First-principles data

BP (P-6m2) was studied in GFN1-xTB (tight binding), where its atomic volume equals 15.9 Å³ per atom. Experiment gives BP (F-43m) a volume of 11.68 Å³/atom (diffraction).
Within PBE, CoNi3Si4 (R3) (+3% biaxial strain in the (0001) plane) is found to have an atomic volume of 11.6 Å³ per atom.
Within PET-MAD-S 1.6+D3(BJ) (machine-learned potential), Zn2AsBr (P2) (-1.6% biaxial strain in the (001) plane) is found to have an atomic volume of 22.2 Å³ per atom.
Pb4GeSeTe4 (#160) (+0.8% biaxial strain in the (0001) plane) was studied in MACE-MPA-0 (machine-learned potential), where its atomic volume equals 33.1 Å³ per atom.
Within PBEsol, Chevrel-phase Mo6BaS8 (-1% biaxial strain in the (0001) plane) is found to have an atomic volume of 18.5 Å³ per atom. Experimentally, unstrained Mo6BaS8 (R-3) has a volume of 19.54 Å³/atom (177 K, diffraction).
Within LDA, Pt2Mo-type Ni2V (#71) (+2% uniaxial strain along [100]) is found to have an atomic volume of 10.7 Å³ per atom. Measurements on unstrained Ni2V (Immm) find a volume of 11.57 Å³/atom (diffraction).
ZnSnSe2 (#99) (at 2 GPa) was studied in PBE+D3(BJ), where its atomic volume equals 23.5 Å³ per atom.
cubic gallium(III) antimonide (+3% uniaxial strain along [111]) was studied in LDA, where its atomic volume equals 28.1 Å³ per atom.
Within PBE+D3(BJ), GaS (R-3m) is found to have an atomic volume of 21.5 Å³ per atom. Experimentally, GaS (P63/mmc) has a volume of 21.57 Å³/atom (diffraction).
Within PBE, Sc2AlN3 (P-3m1) is found to have an atomic volume of 10.5 Å³ per atom.
Within PBEsol, LaCeMg2 (#225) (+1% biaxial strain in the (001) plane) is found to have an atomic volume of 28.7 Å³ per atom.
ordered Hf0.5Zr0.5C (#166) (+2% biaxial strain in the (0001) plane) was studied in PET-MAD-S 1.6 (machine-learned potential), where its atomic volume equals 13.2 Å³ per atom.
Within PBE+U, Na2NiBiF7 (Ima2) is found to have an atomic volume of 14.9 Å³ per atom.
SrBiO3 (P21/c) was studied in r2SCAN, where its atomic volume equals 15.6 Å³ per atom. When SrBiO3 (P21/c) is measured, the volume is 15.38 Å³/atom (diffraction).
VSiC2 (#156) was studied in r2SCAN, where its atomic volume equals 10.9 Å³ per atom.
Within PBEsol, InBN2 (Cm) (+2% uniaxial strain along [010]) is found to have an atomic volume of 11.4 Å³ per atom.